Calculated properties

formula; space group; method; mean atomic volume [Å³ per atom]; measured
palladium gold germanide (Pd₅AuGe); #123; r²SCAN; 15.9; -
calcium monoaluminate; #14; r²SCAN; 12.5; volume = 12.76 Å³/atom (diffraction)
barium oxide (Ba₅O₄); #139; optB86b-vdW; 23.7; -
intermetallic RhSn; #189; GGA-PBEsol; 19.2; RhSn (P213): volume = 16.90 Å³/atom (diffraction)
calcium gold telluride (Ca₄AuTe₃); #221; r²SCAN; 31.4; -
germanium(II) selenide; #160; r2SCAN+rVV10; 24.4; GeSe (Pnma): volume = 22.91 Å³/atom (diffraction)
K₃Ba₄AgHf₄Ta₄O₂₄; #215; r²SCAN; 13.6; -
ErFe₂B₂C; #139; r²SCAN; 11.1; -
Zr2PdPtSn2; P-4m2; r²SCAN; 21.5; -
thallium arsenic selenide; #160; r2SCAN+rVV10; 29.7; volume = 28.50 Å³/atom (diffraction)
zinc indium tin oxide (ZnIn₅Sn₂O₁₂); #24; r²SCAN; 12.9; -
platinum boride (Pt₃B₂); #167; r²SCAN; 12.3; -